Calculations on the (010) face of ordered NiGe0.5Si0.5 (Pmc21) (t_film = 16.8 Å) with DFT-LDA yield a density of states within about 0.2 eV of the Fermi energy of 0.412 states/eV per atom.

With GGA-PBE, we obtain for a thin film exposing the (0001) face of copper (Cu) (approximately 8 Å thick) a density of states within about 0.2 eV of the Fermi energy of 0.359 states/eV per atom.

Calculations on the (11-20) face of MoNiP2 (P63/mmc) (t_film = 5.0 Å) with GGA-PBEsol yield a density of states within about 0.2 eV of the Fermi energy of 0.398 states/eV per atom.

Calculations on the (11-20) face of WC-type niobium(III) nitride (P-6m2) (t_film = 8.8 Å) with r²SCAN yield a density of states within about 0.2 eV of the Fermi energy of 0.512 states/eV per atom.

Calculations on the (110) face of B2 TiRu (t_film = 6.5 Å) with PBE+SOC yield a density of states within about 0.2 eV of the Fermi energy of 0.761 states/eV per atom.

Calculations on the (0001) face of In3Ni2 (P-3m1) (t_film = 10.7 Å) with r²SCAN yield a density of states within about 0.2 eV of the Fermi energy of 0.479 states/eV per atom.

Calculations on the (110) surface of FeAl (Pm-3m) (6.1 Å film) with GGA-PBE yield a density of states within about 0.2 eV of the Fermi energy of 1.264 states/eV per atom, a spin polarization near the Fermi level of -70.51 % and a largest local magnetic moment (spin contribution) of 1.922 Bohr magnetons.

With GGA-PBE, we obtain for NiCoSi4 (P4/mmm) a density of states within about 0.2 eV of the Fermi energy of 0.179 states/eV per atom.

With GGA-PBE, we obtain for the (110) face of fluorite-type CuAl2 (t_film = 10.2 Å) (remark: doubtful) a density of states within about 0.2 eV of the Fermi energy of 0.323 states/eV per atom.

Calculations on the (111) face of face-centered cubic platinum (t_film = 6.9 Å) with PW91 yield a density of states within about 0.2 eV of the Fermi energy of 2.213 states/eV per atom.

With GGA-PBE, we obtain for the (110) face of AuNi2Ir (Pmmm) (t_film = 8.7 Å) a density of states within about 0.2 eV of the Fermi energy of 1.446 states/eV per atom, a spin polarization near the Fermi level of -28.49 % and a largest local magnetic moment (spin contribution) of 0.618 Bohr magnetons.

With GGA-PBE, we obtain for MnMo (Cmmm) a density of states within about 0.2 eV of the Fermi energy of 0.963 states/eV per atom, a mean carrier speed at the Fermi energy of 4.385 10⁵ m/s, a spin polarization near the Fermi level of 39.30 % and a largest local magnetic moment (spin contribution) of 1.525 Bohr magnetons.

With DFT-LDA, we obtain for a sheet of FeS (P4/nmm) (4 layers) (remark: doubtful) a density of states within about 0.2 eV of the Fermi energy of 0.503 states/eV per atom.

Calculations on RuNiGe2 (Pmc21) with GGA-PBEsol (remark: doubtful) yield a density of states within about 0.2 eV of the Fermi energy of 0.216 states/eV per atom.

Calculations on the (001) face of Pt2Mo-type Ni2V (t_film = 11.3 Å) with GGA-PBEsol yield a density of states within about 0.2 eV of the Fermi energy of 1.203 states/eV per atom.

With GGA-PBEsol, we obtain for beta-cobalt metal a density of states within about 0.2 eV of the Fermi energy of 1.138 states/eV per atom, a mean carrier speed at the Fermi energy of 3.768 10⁵ m/s, a spin polarization near the Fermi level of -74.09 % and a largest local magnetic moment (spin contribution) of 1.630 Bohr magnetons. In the lab, Co (cubic close-packed (fcc), nanocrystalline, Fm-3m) shows an ordered moment of 1.8 μB (film, 21.6 nm, for Co, 300 K, SQUID magnetometry).

Calculations on the (100) face of α-molybdenum digermanide (t_film = 9.5 Å) with GGA-PBEsol yield a density of states within about 0.2 eV of the Fermi energy of 0.592 states/eV per atom.

Calculations on η-Hf3N2 (R-3m) with rev-vdW-DF2 yield a density of states within about 0.2 eV of the Fermi energy of 0.269 states/eV per atom.

Calculations on the (001) face of bcc elemental chromium (t_film = 4.2 Å) with vdW-DF2 (remark: doubtful) yield a density of states within about 0.2 eV of the Fermi energy of 1.277 states/eV per atom, a spin polarization near the Fermi level of 28.61 % and a largest local magnetic moment (spin contribution) of 2.711 Bohr magnetons.

Calculations on ordered Zr0.25Ti0.75N (C2/m) with GGA-PBE yield a density of states within about 0.2 eV of the Fermi energy of 0.400 states/eV per atom.

With DFT-LDA, we obtain for the (010) surface of W3Mo (Cmmm) (4.5 Å film) a density of states within about 0.2 eV of the Fermi energy of 1.001 states/eV per atom.

Calculations on the (010) face of NiPtSi2 (Pmc21) (t_film = 5.9 Å) with GGA-PBEsol yield a density of states within about 0.2 eV of the Fermi energy of 0.637 states/eV per atom.

Calculations on corundum-type dititanium trioxide (R-3c) with AM05 (remark: doubtful) yield a density of states within about 0.2 eV of the Fermi energy of 0.418 states/eV per atom.

Calculations on the (11-20) face of ordered Hf0.5Zr0.5 (P-6m2) (t_film = 16.1 Å) with DFT-LDA yield a density of states within about 0.2 eV of the Fermi energy of 0.953 states/eV per atom.